When TiAl3-type TaPd₃ is calculated with AM05, the lattice parameter a is 3.870 Å and the c-axis lattice parameter is 7.940 Å. Experiment gives TaPd3 (I4/mmm) a = 3.88, c = 7.978 Å (D022).

We ran DFT-HSE06 on AlVTe₂O₈ (P2₁/c, No. 14) and found that its theoretical band gap Eg is 4.30 eV. Measurements on AlVTe2O8 (P21/c) find a band gap of 2.9 eV (UV-vis diffuse reflectance).

We ran PBEsol with ACBN0's U's on tetragonal CsAuBr₃ perovskite (at the r2SCAN+rVV10 geometry) and found that its theoretical band gap Eg is 0.20 eV. Measurements on it find an optical gap of 1.6 eV (distorted perovskite, optical reflectivity).

We ran r²SCANh on C15 HoRh₂ and found that its lattice parameter a is 7.437 Å. As measured, HoRh2 (Fd-3m) has a = 7.425 Å (diffraction).

When AlTi₄N₃ MAX phase is calculated with r²SCAN+D4, the average volume per atom is 11.2 Å³ per atom. When it is measured, the volume is 11.33 Å³/atom (diffraction).

We ran r²SCANh on BaMn2P2 (I4/mmm) and found that its C33 is 90.8 GPa, its C44 is 24.8 GPa and its C66 is 40.0 GPa.

We ran vdW-DF-cx on infinite-layer LaNiO₂ and found that its C33 is 254 GPa, its C44 is 51.5 GPa and its C66 is 81.5 GPa.

We ran r²SCANh on Bi₂I₄O₁₃ (P2₁2₁2₁, No. 19) and found that its formation energy per atom is -0.56 eV/atom.

We ran DFT-r2SCAN on rock-salt RbBr (Fm-3m) (remark: of the electrons alone, at long wavelengths) and found that its index of refraction is 1.55 and its double refraction is 0.000. Experimentally, RbBr (Fm-3m) has a refractive index of 1.6 (at 351 nm).

We ran B3LYP on SmBiW₂O₉ (Pnma, No. 62) (based on the r2SCAN crystal structure) (remark: 4f levels left out) and found that its theoretical direct band gap is 4.90 eV.

When Ba₂EuSbO₆ (Fm3̄m, No. 225) is calculated with revPBE, the Eu spin magnetic moment ms is 5.97 μ_B.

We ran BEEF-vdW on tetragonal WB and found that its incompressibility is 343 GPa. In the lab, it shows a bulk modulus of 381 GPa (powder, radial X-ray diffraction in a diamond anvil cell to 36 GPa).

We ran revTPSS on CsBi₃Se₅ (Pnma, No. 62) and found that its formation energy per atom is -0.64 eV/atom.

When alpha-Cr₂O₃ is calculated with r²SCAN+rVV10, the lattice parameter a is 4.931 Å and the c-axis lattice parameter is 13.609 Å. When Cr2O3 (R-3c) is measured, a = 4.961, c = 13.599 Å.

When Cu₂MnAl Heusler alloy is calculated with BEEF-vdW, the formation energy per atom is -0.16 eV/atom.

We ran revPBE+D3 on zinc-blende GaN (F4̄3m, No. 216) (remark: without LO-TO splitting) and found that its highest phonon wavenumber at q = 0 (without LO–TO splitting) is 539 1/cm. As measured, GaN (F-43m) has a highest zone-centre phonon of 552 cm⁻¹.

When hexagonal InGaO₃ is calculated with optB86b-vdW, the formation energy per atom is -1.86 eV/atom.

When α-MoO₃ (Pnma, No. 62) is calculated with DFT-r2SCAN (remark: the highest polar mode's), the TO phonon frequency at Γ is 1055 1/cm.

We ran r²SCAN, corrected for spin-orbit coupling on Ba₂V₄Te₃O₁₈ (C2/c, No. 15) and found that its formation energy per atom is -2.25 eV/atom.

When cubic SrF₂ is calculated with HSE06+D3, the high-frequency dielectric constant ε∞ is 2.11. In the lab, SrF2 (Fm-3m) shows an electronic permittivity of 2.07 (fluorite, 80 K).

We ran DFT (LDA) on Rb₂ZrF₆ (P3̄m1, No. 164) (remark: without LO-TO splitting) and found that its highest phonon wavenumber at q = 0 (without LO–TO splitting) is 589 1/cm.

When Ce₃Ga₃Ge₂O₁₀S₃ (P6̄2c, No. 190) is calculated with DFT-HSE06, the average volume per atom is 15.7 Å³ per atom.

When zinc-blende CuBr is calculated with r²SCAN0, the average volume per atom is 23.1 Å³ per atom. As measured, it has a volume of 23.09 Å³/atom (diffraction).

When BiTeCl (P6₃mc, No. 186) is calculated with DFT-r2SCAN, the theoretical band gap Eg is 1.63 eV. Measurements on it find a band gap of 0.7 eV (polar hexagonal layered, optical spectroscopy).

We ran r²SCAN+D4 on MnSiO₃ clinopyroxene and found that its formation energy per atom is -2.65 eV/atom. When MnSiO3 (P-1) is measured, the formation enthalpy is -301.3 kcal/mol (298 K).

We ran r²SCAN+D4 on C15 ZrFe₂ (Fd3̄m, No. 227) and found that its incompressibility is 136 GPa. When ZrFe2 (Fd-3m) is measured, the bulk modulus is 148.2 GPa (C15, 0.9% porosity, ultrasonic velocities).

We ran r²SCANh on RbClO₃ (R3m, No. 160) (remark: the highest of several in any direction) and found that its νLO(Γ) is 1053 1/cm.

We ran PBE0 on rock-salt EuO and found that its orientation-averaged shear modulus G is 61.9 GPa, its Young's modulus (isotropic average) is 152 GPa, its isotropic Poisson's ratio is 0.230, its C11 is 188 GPa, its C12 is 46.7 GPa and its C13 is 46.7 GPa. Measurements on it find a C11 of 190 GPa (ultrasonic velocity) and a C12 of 42.5 GPa (single crystal, 78 K, ultrasonic velocities).

When α-Bi₂O₂(SeO₃) (Aem2, No. 39) is calculated with DFT-HSE06, the average volume per atom is 16.5 Å³ per atom. As measured, Bi2O2(SeO3) (Aem2) has a volume of 15.91 Å³/atom (293 K, diffraction).

We ran AFQMC, under hydrostatic pressure on zinc-blende CuCl (F-43m) (on the r2SCAN structure) (remark: in a supercell of 8 atoms, carried to the infinite crystal by the RPA) and found that its incompressibility is 56 GPa. Experiment gives it a bulk modulus of 39.3 GPa (sphalerite).

We ran revPBE+D3, Reuss's bound, as under hydrostatic pressure on calcite (CaCO₃) and found that its incompressibility is 71 GPa. Experiment gives CaCO3 (R-3c) a bulk modulus of 74.7 GPa (adiabatic).

We ran r²SCAN+D3 on RbAg₂SbS₄ (P3₂21, No. 154) and found that its average volume per atom is 26.2 Å³ per atom. Measurements on RbAg2SbS4 (P3221) find a volume of 26.49 Å³/atom (diffraction).